Simulation summary

Q: What does DFT (r2SCAN) give for Sr₂VH₂O₂ (space group I4/mmm, #139)?
A: The magnetization M is 0.00 μB/atom.

Q: What does DFT (r2SCAN) give for 3R-silver chromium dioxide?
A: The site magnetic moment (max.) is 2.40 μ_B, the μ_0M is 0.00 T and the energetic preference for ferromagnetism over the lowest-lying alternative ordering is -13 meV per magnetic atom.

Task: estimate the DFT (r2SCAN) result for GdWMoB₆ (gadolinium tungsten molybdenum boride) (space group Pmma, #51).
Answer: density 9.25 g/cm^3, energy above the lowest-energy combination of other phases 86 meV/atom, atomisation energy per atom 6.56 eV/atom and DOS at E_F 0.32 per eV per atom

Q: What does DFT (r2SCAN) give for Na2Pb3Se5 (space group C2/m)?
A: The density is 6.58 g/cm^3, the atomisation energy per atom is 3.08 eV/atom and the DOS at E_F is 0.557 per eV per atom.

Q: What does DFT (PBE) give for Ba₂NiTeO₆ (space group R-3m, #166)?
A: The volume is 14.4 Å^3/atom.
Experimentally, Ba2NiTeO6 (R-3m) has a volume of 13.87 Å³/atom (diffraction).

Q: What does DFT (r2SCAN) give for GdNiIrSi₂ (gadolinium nickel iridium silicide) (space group I-4m2, #119)?
A: The shear modulus G is 87 GPa and the E-modulus is 220 GPa.

Task: estimate the r2SCAN+rVV10 result for ferrous oxide (space group P4/nmm, #129).
Answer: calculated band gap 0.00 eV

Task: estimate the PBE+U result for CsMnCl₄ (cesium manganese chloride) (space group R-3, #148).
Answer: site magnetic moment (max.) 3.85 μ_B, μ_0M 0.23 T and energetic preference for ferromagnetism over the lowest-lying alternative ordering 34 meV per magnetic atom

Q: What does DFT (r2SCAN) give for Pd₄SnSb₁₂ (palladium tin antimonide) (space group Im-3, #204)?
A: The volume is 25.5 Å^3/atom.

Task: estimate the DFT (r2SCAN) result for KNiH3 (space group Pm-3m).
Answer: magnetization M 0.00 μB/atom

Task: estimate the r2SCAN+U result for BeCoSiO4 (space group I-4).
Answer: heat of formation -2.55 eV/atom

Task: estimate the DFT (PBE) result for CGT (space group R-3, #148).
Answer: density 5.37 g/cm^3, energy above the lowest-energy combination of other phases -14 meV/atom and atomisation energy per atom 3.18 eV/atom
Experimentally, it has a density of 6.091 g/cm³ (trigonal, 293 K, calculated from X-ray cell).

Q: What does DFT (r2SCAN) give for Mn2Ni3As3 (space group P63/mcm)?
A: The site magnetic moment (max.) is 3.81 μ_B, the μ_0M is 0.80 T, the abs((N_↑ − N_↓)/(N_↑ + N_↓)) at E_F is 5 % and the energetic preference for ferromagnetism over the lowest-lying alternative ordering is 18 meV per magnetic atom.

Task: estimate the r2SCAN+D4 result for C₂N₄S₂ (space group C2/m, #12).
Answer: density 1.97 g/cm^3 and energy above the lowest-energy combination of other phases 379 meV/atom

Task: estimate the DFT (PBE) result for SrZnAl₂Si (strontium zinc aluminum silicide) (space group I4mm, #107).
Answer: density 3.84 g/cm^3, energy above the lowest-energy combination of other phases -15 meV/atom, atomisation energy per atom 3.14 eV/atom and DOS at E_F 0.30 per eV per atom

Task: estimate the DFT (r2SCAN) result for NbRh (space group P4/mmm).
Answer: volume 15.6 Å^3/atom
Experiment gives it a volume of 15.38 Å³/atom (diffraction).

Task: estimate the r2SCAN+U result for NaNiMnF6 (space group P1).
Answer: magnetization M 0.00 μB/atom

Q: What does hybrid DFT (HSE06) give for Ag2RuTaO6 (space group R-3)?
A: The heat of formation is -1.31 eV/atom.

Task: estimate the DFT (r2SCAN) result for BaTe (space group Pm-3m).
Answer: magnetization M 0.00 μB/atom

Q: What does r2SCAN+rVV10 give for Sr₃AsF₃ (space group Pm-3m, #221)?
A: The density is 3.56 g/cm^3, the energy above the lowest-energy combination of other phases is 457 meV/atom and the atomisation energy per atom is 4.43 eV/atom.

Task: estimate the DFT (PBE) result for lanthanum metaborate (space group P6₃, #173) (nonmagnetic calculation).
Answer: volume 9.3 Å^3/atom
When LaB3O6 (C2/c) is measured, the volume is 10.53 Å³/atom (diffraction).

Q: What does hybrid DFT (HSE06) give for lutetium orthoarsenate (space group P2/c, #13)?
A: The magnetization M is 0.00 μB/atom.

Q: What does DFT (r2SCAN) give for hafnium monohydride (space group P6₃/mmc, #194)?
A: The volume is 11.7 Å^3/atom.

Task: estimate the DFT (r2SCAN) result for intermetallic Zr₃Ta₅V₁₆ (space group P3m1, #156).
Answer: magnetization M 0.00 μB/atom